Simulation summary

Formula  Space group  Case  experiment  Method  Remark  Result
half-Heusler MgNiSb  -  -  -  WC  -  density of states within about 0.2 eV of the Fermi level 0.481 states/eV per atom; mean Fermi velocity 6.756 10⁵ m/s
Sr₃AsBi  Pmmn, no. 59  -  -  HSE06  -  volume 36.5 Å³/atom
Pt₅In  P6̄2m, no. 189  +0.8% equibiaxial strain in (0001)  -  r2SCAN  -  volume 16.1 Å³/atom
Ba₂NiGe  R3m, no. 160  -  -  BEEF-vdW  -  formation energy -0.39 eV/atom
LiMoOsAl  F-43m  -  -  PBEsol  -  volume 13.6 Å³/atom
BiSbO₃  Pna2₁, no. 33  -  -  SevenNet-l3i5 (machine-learned potential)  -  formation energy -1.28 eV/atom
Hf₂ZrMoSe₈  C2/m, no. 12  -  -  HISS  not the ground state  largest spin moment on one atom 1.988 μB
YTi3  P63/mmc  on the lattice of YZr3  -  PBEsol+DMFT  -  largest lasting moment of a d shell in the paramagnet 0.402 μB; largest instantaneous moment of a d shell 1.743 μB; mass enhancement of the quasiparticles 1.347
LaAuIn₂Si  Imm2, no. 44  -  -  HSE06  -  lowest optical phonon at the zone centre (negative if imaginary) -62.22 cm⁻¹
Na2MgZnAs2  P-4m2  -  -  LDA  -  calculated band gap 0.40 eV
RhGe2  I4/mcm  -  -  HSE06  -  calculated band gap 0.00 eV
GaAlBAs₃  P3m1, no. 156  -  -  SCAN  -  hole mass (harmonic mean over directions) 0.171 m_e
double perovskite strontium aluminum niobate  -  -1% equibiaxial strain in (001)  -  TASK  -  calculated smallest direct gap 3.902 eV
SrPbCdO₂Br₂  Cm, no. 8  -  -  vdW-DF-C09  -  formation energy -1.99 eV/atom
Fr₂KIBr₂  C2/m, no. 12  -  -  mBEEF  doubtful  hole mass (harmonic mean over directions) 2.397 m_e
MgNiPtZn  F4̄3m, no. 216  same cell size and shape as MgIrPtZn  -  r2SCAN  doubtful: the cells may be in different spin or electronic states, so their differences needn't come from the stated change  density of states within about 0.2 eV of the Fermi level 0.330 states/eV per atom; mean Fermi velocity 6.953 10⁵ m/s; Drude plasma energy (mean over directions) 6.171 eV; resistivity times mean free path, ρλ (mean over directions) 11.84 10⁻¹⁶ Ω m²
CdHgS₂  P3m1, no. 156  -  -  r2SCAN  -  volume 25.7 Å³/atom
chalcopyrite copper aluminium disulphide  I4̄2d, no. 122  +3% equibiaxial strain in (110)  unstrained CuAlS2 (I-42d): highest zone-centre phonon 446 cm⁻¹ (single crystal, 300 K, Raman scattering)  r2SCAN  without LO-TO splitting  highest zone-center phonon 424 cm-1
NiSiGe  Pmn2₁, no. 31  -  -  r2SCAN  -  density of states within about 0.2 eV of the Fermi level 0.328 states/eV per atom
RbNaHgF₆  P312, no. 149  -  -  PBEsol  -  volume 19.4 Å³/atom
NbWSSe3  P3m1  -  -  GFN1-xTB (tight binding)  doubtful: it relaxed to a cell whose proportions differ from the given one's by over 8%  volume 17.8 Å³/atom
NbWCr₂  Fm3̄m, no. 225  -  -  PBEsol  -  formation energy 0.01 eV/atom
Pb3GeSi10  R3m  -  -  MACE-MPA-0 (machine-learned potential)  -  lowest optical phonon at the zone centre (negative if imaginary) 16.38 cm⁻¹
Ba₂TlNbO₆  I4/m, no. 87  -  -  r2SCAN  -  calculated smallest direct gap 2.736 eV
ZrSn₂  I4/mcm, no. 140  same cell size and shape as NbSn₂  -  LDA  -  density of states within about 0.2 eV of the Fermi level 0.790 states/eV per atom
Hf₂Ge  I4/mcm, no. 140  -3% equibiaxial strain in (001)  -  PET-OMat-S (machine-learned potential)  -  lowest optical phonon at the zone centre (negative if imaginary) 85.49 cm⁻¹
lithium aluminium oxide  Pna2₁, no. 33  -  refractive index 1.604 (orthorhombic, at 589 nm, least principal value)  HSE06+BSE  -  binding energy of the lowest direct exciton 1.194 eV; refractive index at 589 nm with excitons 1.725
WPd₂Ag  P4/mmm, no. 123  -  -  PBEsol  -  volume 15.2 Å³/atom
CaMg₂P₂  P3̄m1, no. 164  -  -  PET-OMat-S (machine-learned potential)  -  formation energy -0.97 eV/atom
LuPt₂Si₂  I4/mmm, no. 139  -  -  BLYP  -  density of states within about 0.2 eV of the Fermi level 0.566 states/eV per atom
CaScRh₂  P4/mmm, no. 123  -  -  OFR2  -  volume 17.8 Å³/atom
Cs₂FeGeTe₄  I4̄2m, no. 121  -  -  PBEsol  -  formation energy -0.42 eV/atom